Simulation summary

Within GGA-PBEsol, orthorhombic TaSiCSn (space group Pmm2) (-1.6% (001) biaxial strain) is found to have a near-Fermi-level density of states (DOS, window half-width ≈ 0.2 eV) of 0.482 states/eV per atom, a mean Fermi velocity ⟨v_F⟩ of 4.264 10⁵ m/s and an average of the two in-plane principal stresses (tension taken as positive) of -4.076 GPa.
Within GGA-PBEsol, cubic PbZrO3 (space group Pm-3m) (using the PbTiO3 cell parameters) is found to have an effective mass of electrons of 0.24 m₀.
Within rev-vdW-DF2, tetragonal TiWAgCu2 (space group I4mm) is found to have a volume of 14.6 Å3/atom.
Within HSE06@PBE, 4H-SiC (space group P63mc) (-1.5% biaxial strain in the (0001) plane) is found to have a calculated lowest direct band-gap energy E_dir of 4.359 eV. As measured, unstrained SiC (3C, F-43m) has a smallest direct gap of 6.0 eV (298 K).
Within MACE-MPA-0 (machine-learned potential), cubic BaBi3 (space group Pm-3m) is found to have an enthalpy of formation of -0.48 eV/atom.
Within GGA-PBEsol, monoclinic Sn2Cu5Te7 (space group C2) (-1% strain applied along the [001] axis) is found to have a lattice parameter a of 13.50 Å, a b lattice parameter of 6.049 Å, a unit cell dimension c of 9.426 Å, a calculated density of 6.307 g/cc, a mean nearest-neighbour distance of 2.568 Å and a shortest Cu–neighbor distance in the first coordination shell of 2.526 Å. Experimentally, Sn2Cu5Te7 (C2) has a = 13.549, b = 6.052, c = 9.568 Å (on the paper's own axes).
ilmenite-type LiAsO3 was studied in r²SCAN, where its harmonic mean of the directional hole effective masses equals 3.036 m₀.
Within B3LYP+D3(BJ), sphalerite-type CdTe (uniaxially strained by +3.6% along [001], zero transverse strain) is found to have a calculated lowest direct band-gap energy E_dir of 1.711 eV. As measured, unstrained CdTe (F-43m) has a band gap of 1.5 eV (bulk).
Within PBE+D3(BJ), tetragonal ordered AlSb0.5As0.5 (space group P-4m2) is found to have a v_t (polycrystal) of 2.959 km s⁻¹ and a Debye temperature from elastic constants of 330.8 K.
HfZr3 (space group P-6m2) was studied in r²SCAN, where its enthalpy of formation equals 0.00 eV/atom.
Within GGA-PBEsol, KNaNb2O6 (space group R3m) (+3.6% shear strain between [0001] and [1-100]) (remark: doubtful) is found to have a harmonic mean of the directional hole effective masses of 1.537 m₀.
Within revTPSS, rhombohedral InBiFe2O6 (space group R3) is found to have a largest local spin magnetic moment μ_spin of 3.815 Bohr magnetons.